{"formula": "Ga3Al2As5", "sg": "I-4m2", "case": "+1.5% uniaxial strain along [100]", "xc": "r²SCAN", "mean atomic volume [Å³/atom]": 23.0}
{"formula": "VMn2Ge", "sg": "P4/mmm", "case": "on the lattice of VMn2Si", "xc": "PBEsol+SOC", "calculated VBM–CBM gap [eV]": 0.00}
{"formula": "W8Zn", "sg": "I4/mmm", "xc": "PET-OMat-S (machine-learned potential)", "single-crystal elastic constant C44 [GPa]": 109.2, "Poisson's ratio (Voigt–Reuss–Hill average)": 0.337, "longitudinal sound speed in the polycrystalline material [km s⁻¹]": 4.640, "polycrystalline transverse sound velocity [km s⁻¹]": 2.301, "elastic-constant Debye temperature TD [K]": 304.9}
{"formula": "Rh3PO7", "sg": "R3m", "xc": "PBEsol+DMFT", "maximum long-time d-shell magnetic moment in the paramagnetic phase [μB]": 0.430, "maximum short-time (τ = 0) d-shell moment [μB]": 1.438, "quasiparticle mass enhancement": 1.688}
{"formula": "HfS2Br2", "sg": "C2/m", "case": "+3% biaxial strain in the (001) plane", "xc": "HSE06+D3", "calculated VBM–CBM gap [eV]": 2.54}
{"formula": "LaPS", "sg": "Pnma", "xc": "r²SCANh", "calculated minimum direct energy gap [eV]": 1.402}
{"formula": "Zr2BP", "sg": "Cmcm", "xc": "MS1", "electronic DOS in a window of about ±0.2 eV centered on the Fermi energy [states/eV per atom]": 0.332}
{"formula": "GeSi5", "sg": "R32", "xc": "HSE", "calculated VBM–CBM gap [eV]": 0.97}
{"formula": "Au2Ag3", "sg": "R-3m", "xc": "LDA", "remark": "doubtful: it includes the strain energy of another functional's geometry", "E_f [eV per atom]": 0.00}
{"formula": "Na2Cu2CrTe4", "sg": "C2/m", "xc": "PET-OMat-S (machine-learned potential)", "remark": "without LO-TO splitting", "ω_max(Γ) [cm⁻¹]": 210}
{"formula": "wurtzite gallium arsenide", "sg": "P63mc", "xc": "TPSSh", "calculated minimum direct energy gap [eV]": 1.181, "median optical transition energy [eV]": 4.413, "experiment": "GaAs (F-43m): band gap = 1.43 eV (bulk)"}
{"formula": "CsPbSb", "sg": "P63mc", "xc": "GGA-PBEsol", "hole conductivity effective mass (directional harmonic mean) [m₀]": 0.309, "Voigt–Reuss–Hill shear modulus [GPa]": 10.69, "Young's modulus (Voigt–Reuss–Hill average) [GPa]": 27.23, "single-crystal elastic constant C11 [GPa]": 33.98, "single-crystal elastic constant C12 [GPa]": 15.31}
{"formula": "Ru2PtPdNi4", "sg": "Pmm2", "case": "-1% biaxial strain in the (010) plane", "xc": "r²SCAN", "electronic DOS in a window of about ±0.2 eV centered on the Fermi energy [states/eV per atom]": 1.617, "strain energy per atom [meV/atom]": 2.280, "direction-averaged in-plane stress σip (positive for tension) [GPa]": -3.037}
{"formula": "K5H4F", "sg": "R-3m", "xc": "HSE", "calculated VBM–CBM gap [eV]": 4.54}
{"formula": "potassium manganese chloride", "sg": "Pm-3m", "case": "at 2 GPa", "xc": "LDA", "remark": "doubtful", "electron band mass [m₀]": 2.68}
{"formula": "C13H9BrN2O2Te", "sg": "P21/c", "xc": "r²SCAN+D3(BJ)", "electron band mass [m₀]": 3.31}
{"formula": "CsTlTcFCl5", "sg": "P42mc", "xc": "HSE", "remark": "doubtful: it includes the strain energy of another functional's geometry", "configurational energy (Imm2 ordering taken as zero) [meV/atom]": -2.540}
{"formula": "LuPt5As", "sg": "P4/mmm", "xc": "r²SCAN", "ρ_calc [g/cm3]": 17.35, "avg. NN distance rNN [Å]": 2.630, "a-axis lattice constant [Å]": 4.058, "c-axis lattice parameter [Å]": 7.120, "average of the 12 shortest interatomic distances from the Lu site [Å]": 2.876}
{"formula": "VNiSi", "sg": "Pnma", "case": "-3% biaxial strain in the (010) plane", "xc": "PET-OMat-S (machine-learned potential)", "mean atomic volume [Å³/atom]": 11.9}
{"formula": "LuPd3B", "sg": "Pm-3m", "xc": "r²SCAN", "electronic DOS in a window of about ±0.2 eV centered on the Fermi energy [states/eV per atom]": 0.513}
{"formula": "yttrium diselenide", "sg": "P4/nmm", "xc": "LDA", "calculated VBM–CBM gap [eV]": 0.00}
{"formula": "Y4Cu4Se3STe4", "sg": "Pm", "xc": "HSE", "calculated VBM–CBM gap [eV]": 1.98}
{"formula": "Hf3ZrNi4Ga2Sb2", "sg": "C2", "case": "-1.2% uniaxial strain along [001]", "xc": "GGA-PBEsol", "strain energy per atom [meV/atom]": 1.844, "stress along the uniaxial loading direction (positive for tension) [GPa]": -2.753}
{"formula": "V5Te8", "sg": "C2/m", "xc": "PET-OMat-S (machine-learned potential)", "E_f [eV per atom]": -0.35}
{"formula": "AgCu2GaTe4", "sg": "I-42m", "case": "+2% biaxial strain in the (001) plane, other dimensions held", "xc": "HSE", "electronic DOS in a window of about ±0.2 eV centered on the Fermi energy [states/eV per atom]": 0.542}
{"formula": "Pu2InSi", "sg": "P4/mmm", "xc": "r²SCAN", "remark": "not the ground state; doubtful", "single-crystal elastic constant C44 [GPa]": 58.65, "max. Γ phonon freq. (computed cell) [cm⁻¹]": 241.4, "Poisson's ratio (Voigt–Reuss–Hill average)": 0.309, "longitudinal sound speed in the polycrystalline material [km s⁻¹]": 3.000, "polycrystalline transverse sound velocity [km s⁻¹]": 1.578, "elastic-constant Debye temperature TD [K]": 182.7}
{"formula": "Sc2PdAuGa4", "sg": "Amm2", "xc": "TM", "calculated VBM–CBM gap [eV]": 0.00}
{"formula": "thiourea", "sg": "P21/c", "xc": "HSE06+D3", "mean atomic volume [Å³/atom]": 11.9, "experiment": "volume = 11.88 Å³/atom (diffraction)"}
{"formula": "pyrite-type GeN2", "sg": "Pa-3", "xc": "G0W0+BSE", "lowest direct exciton binding energy [eV]": 0.319, "reflectivity at 589 nm [%]": 19.47, "index of refraction at 589 nm": 2.580}
{"formula": "Zr2WCr2Mo", "sg": "C2/m", "xc": "GGA-PBEsol", "electronic DOS in a window of about ±0.2 eV centered on the Fermi energy [states/eV per atom]": 0.597}
{"formula": "Nb3Ru6AlAg2", "sg": "Immm", "xc": "r²SCAN", "mean atomic volume [Å³/atom]": 15.1}
{"formula": "Mg2SbAs3", "sg": "Cmc21", "xc": "GGA-PBEsol", "hole conductivity effective mass (directional harmonic mean) [m₀]": 0.272, "Voigt–Reuss–Hill shear modulus [GPa]": 15.85, "Young's modulus (Voigt–Reuss–Hill average) [GPa]": 42.77, "Poisson's ratio (Voigt–Reuss–Hill average)": 0.349, "longitudinal sound speed in the polycrystalline material [km s⁻¹]": 4.145}